At the GGA-PBE level, the (10-10) surface of RuCu2Al6 [P-3m1] (7.1 Å film) shows a work function φ of 4.28 eV.
According to r²SCAN, the (010) face of NiAl$_{3}$ [C2/m] (4.2 Å thick) (remark: doubtful: it includes the strain energy of another functional's geometry) has a surface energy σ of 1.39 J/m².
At the WC level, B at the N position ($\mathrm{B_{N}}$) (next to 3 Ti and 3 W) in Ti$_{2}$TaWN$_{4}$ [P3m1] (site fraction 1/16) (remark: doubtful: it includes the strain energy of another functional's geometry) shows an energy of substitution of 2.26 eV.
At the DFT-LDA level, a sheet of As2Se3 (remark: doubtful: it relaxed to a cell whose proportions differ from the given one's by over 8%) shows a calculated E$_{g}$ of 1.18 eV.
At the r²SCAN level, Hf at the Ti position ($\mathrm{Hf_{Ti}}$) in TiNbCN [R3m] (site fraction 1/7) shows an average DOS within approximately ±0.4 eV of the Fermi level of 0.318 states/eV per atom.
At the DFT-LDA level, a two-dimensional crystal of MnZnPCl [R3m] (2 layers thick) (remark: not the ground state) shows a largest single-site spin moment (m$_{max}$) of 4.147 Bohr magnetons.
At the r2SCAN+D3(BJ)-ATM level, a neutral O vacancy (site 2 of 8) in HfZrTi2O8 [Cm] (36-atom cell, from the pure elements) (remark: doubtful: it includes the strain energy of another functional's geometry) shows a defect formation enthalpy ΔH$_{f}$ of 6.04 eV.
According to GGA-PBEsol, the (001) surface of WMo2 [Cmcm] (11.1 Å film) has a mean nearest-neighbor separation of 2.655 angstrom, a film thickness t from the outermost nuclear positions of 8.723 angstrom and a closest atom–atom distance of 2.635 angstrom.
At the HSE06@PBE level, the (110) surface of zinc-blende GaAs [F-43m] (10.2 Å film) shows a calculated lowest direct bandgap of 1.520 eV. In the lab, bulk GaAs (cubic, F-43m) shows a band gap of 1.42 eV (direct).
At the GGA-PBE level, NaBiSeTe [R3m] (remark: without LO-TO splitting) shows a highest phonon wavenumber at q = 0 (without LO–TO splitting) of 147 cm-1.
According to GGA-PBE, N at the C position ($\mathrm{N_{C}}$) (site 1 of 2) in HfMoC [P31m] (site fraction 1/9) has an average DOS within approximately ±0.4 eV of the Fermi level of 0.487 states/eV per atom.
According to r2SCAN+D4, the (10$\bar{1}$0) face of wurtzite CdTe [P6$_{3}$mc] (12.1 Å thick) has an EA of 3.83 eV. Experiment gives CdTe (F-43m) an electron affinity of 4.28 eV.
At the LAK level, the (100) face of ordered AlAs$_{0.4}$Sb$_{0.6}$ [I$\bar{4}$m2] (8.5 Å thick) shows an E$_{vac}$ − E$_{VBM}$ of 5.10 eV.
At the GGA-PBE level, the (11-20) surface of Mg2Sn2As3 [R3m] (6.1 Å film) shows a mean nearest-neighbor separation of 2.672 angstrom, a film thickness t from the outermost nuclear positions of 4.407 angstrom and a closest atom–atom distance of 2.555 angstrom.
According to r²SCAN, CSi$_{5}$ [P$\bar{6}$m2] has a cell length a of 3.577 angstrom and a lattice parameter c of 18.08 angstrom.
According to GGA-PBEsol, the (100) face of Ga$_{5}$P$_{2}$As$_{2}$Sb [I$\bar{4}$m2] (6.0 Å thick) has a surface energy σ of 0.74 J/m².
At the GGA-PBE level, ordered Hf$_{0.125}$Zr$_{0.875}$Si [C2] shows a mean nearest-neighbour (NN) distance of zirconium for a coordination number of 7 of 2.795 angstrom and a mean nearest-neighbour (NN) distance of hafnium for a coordination number of 7 of 2.788 angstrom.
At the PET-OMat-S (machine-learned potential) level, Si9Ge3N16 [P1] shows a bulk modulus B$_{0}$ of 202 GPa.
At the PET-OMat-S (machine-learned potential) level, Ga at the Mg position ($\mathrm{Ga_{Mg}}$) in Mg$_{4}$TeO$_{7}$ [F$\bar{4}$3m] (site fraction 1/8) shows an energy of substitution of 1.43 eV.
At the DFT-LDA level, a two-dimensional crystal of NiGaS$_{2}$BrCl shows an average DOS within approximately ±0.4 eV of the Fermi level of 0.415 states/eV per atom and a largest single-site spin moment (m$_{max}$) of 0.000 Bohr magnetons.
At the r²SCAN level, neutral Ga on the P site ($\mathrm{Ga_{P}}$) (next to 3 Al and 1 Ga) in ordered Ga$_{0.5}$Al$_{0.5}$P [R3m] (28-atom simulation cell, with respect to the elemental phases) (remark: doubtful: it includes the strain energy of another functional's geometry) shows a defect formation enthalpy ΔH$_{f}$ of 3.82 eV.
At the PW91 level, a two-dimensional crystal of alpha-GeSe [Pnma] (1L nanosheet) shows an EA of 3.40 eV. Measurements on GeSe (Pnma) find an electron affinity of 4.27 eV (ionisation energy less the band gap).
At the MEAM (force field) level, the (110) face of rock-salt TiN [Fm$\bar{3}$m] (4.5 Å thick) shows a surface energy σ of 2.63 J/m².
According to SevenNet-0 (machine-learned potential), the (10-10) surface of L11 PtCu [R-3m] (5.5 Å film) has a surface energy σ of 1.80 J/m².